monoclinic PdNi3Ge2Si2 [Pm] | DFT (PBEsol) | DOS within ~0.2 eV of E_F 0.275 states/eV per atom
rutile TiO2 [P42/mnm], at 7.5 GPa | DFT (PBE) | cell length a 4.583 Å | cell length c 2.949 Å | crystal density 4.282 g cm⁻³ | mean nearest-neighbour distance 1.947 Å | shortest center-to-vertex distance in the O coordination polyhedron 1.947 Å | distance from oxygen to the furthest atom in its first coordination sphere 1.969 Å; vs expt.: TiO2 (rutile, P42/mnm) at ambient pressure: a = 4.599, c = 2.96 Å (single crystal), density = 4.25 g/cm³
trigonal Cd3STe2 [P-3m1] | DFT (PBE) | crystal density 6.630 g cm⁻³ | mean nearest-neighbour distance 2.931 Å | cell length a 4.169 Å | cell length c 10.39 Å | mean distance d_avg of the 6 nearest atoms from the Cd site 2.968 Å
tetragonal InAlO3 [I4/mcm] | DFT (PBE) | crystal density 6.139 g cm⁻³ | mean nearest-neighbour distance 1.957 Å | cell length a 5.332 Å | cell length c 7.222 Å | mean distance d_avg of the 8 nearest atoms from the In site 2.450 Å
Cd2HgZn2S5 [Cm] | DFT (PBE) | hole effective mass m_h* harmonically averaged over directions 0.273 m_e
orthorhombic WVO4 [Pmma], -1% [100] uniaxial strain | DFT (PBE) | magnetization M 0.22 Bohr magnetons per atom
elpasolite Cs2NaYF6 | DFT (PBEsol) (remark: without LO-TO splitting) | highest phonon wavenumber at q = 0 (without LO–TO splitting) 468 1/cm; vs expt.: highest zone-centre phonon = 468 cm⁻¹
monoclinic FeCd13 [C2/m], +1.5% [010] uniaxial strain | DFT (PBEsol) | cell length a 11.75 Å | b 8.539 Å | cell length c 5.686 Å | crystal density 8.999 g cm⁻³ | mean nearest-neighbour distance 2.856 Å | shortest center-to-vertex distance in the Cd coordination polyhedron 2.843 Å